1. rhombohedral AlIn3S6 (aluminum indium sulfide) (space group R3), Sn substituting for Al, 1 out of 4: PBE+D3 (remark: doubtful: the moment doesn't fit the electron count, so bands are partly filled on this k-mesh) net spin moment of the cell 0.768 μB, largest spin moment on one atom 0.150 μB
2. InGa2As2Sb (space group P3m1): DFT-PBE volume 28 Å³/atom
3. rhombohedral Cd2SnGeO6 (space group R3): DFT-PBEsol volume 11 Å³/atom
4. rock-salt ZnO (space group Fm-3m), (001) surface, 8.5 Å film: DFT-PBE calculated smallest direct gap 2.248 eV [experimental value: bulk ZnO (P63mc): band gap 3.3 eV (298 K)]
5. cubic rubidium auride(1 1 0) surface (space group Pm-3m), 17.8 Å thick film: TPSS ionization potential 3.4 eV
6. 3R-niobium(IV) selenide: PBE+D3(BJ) volume 21 Å³/atom [experimental value: volume 21.62 Å³/atom (diffraction)]
7. monoclinic Cu2NI(1 0 0) surface (space group C2), 4.7 Å thick film: DFT-PBEsol mean distance to the nearest neighbour 1.925 Å, distance between the film's outermost nuclei 4.745 Å, shortest distance between two atoms 1.761 Å
8. monoclinic intermetallic PtCu(1 0 0) surface (space group C2/m), 14.6 Å thick film: DFT-r2SCAN mean distance to the nearest neighbour 2.573 Å, distance between the film's outermost nuclei 13.19 Å, shortest distance between two atoms 2.521 Å
9. cubic intermetallic SrHg(1 1 0) surface (space group Pm-3m), 14.2 Å thick film: DFT-PBEsol work function 2.9 eV
10. trigonal MoReS3Se (space group P3m1), Sb substituting for Se, 1 out of 4: r²SCAN+D3(BJ)-ATM+SOC (remark: doubtful: it includes the strain energy of another functional's geometry) substitution energy -0.1 eV
11. InGaSSe, Pb substituting for In in a sheet, 1 out of 9: DFT-HSE06 (remark: doubtful) ionization potential 5.2 eV
12. rhombohedral aluminum(III) oxide (space group R-3), neutral Al-site vacancy (site 3 of 3), Al-rich environment, 40 atoms per supercell: DFT (LDA) (remark: doubtful: it includes the strain energy of another functional's geometry) formation energy 11.9 eV
13. Pt (space group Fm-3m), (001) surface, 9.9 Å film: revPBE density of states within about 0.2 eV of the Fermi level 1.784 states/eV per atom
14. zinc-blende InSb (space group F-43m), (110) surface, 4.6 Å film: MACE-MPA-0+D3(BJ) (machine-learned potential) surface energy 0.5 J/m2
15. orthorhombic Sn2Si (tin silicide) (space group Imma), As substituting for Sn (next to 4 Sn), 1 out of 20: DFT-PBE (remark: doubtful: it relaxed to a cell whose proportions differ from the given one's by over 8%) substitution energy 0.0 eV
16. rhombohedral Sn2Si3C2Ge3(11-20) surface (space group R3m), 3.7 Å thick film: DFT-r2SCAN (remark: doubtful: it includes the strain energy of another functional's geometry) surface energy 0.5 J/m2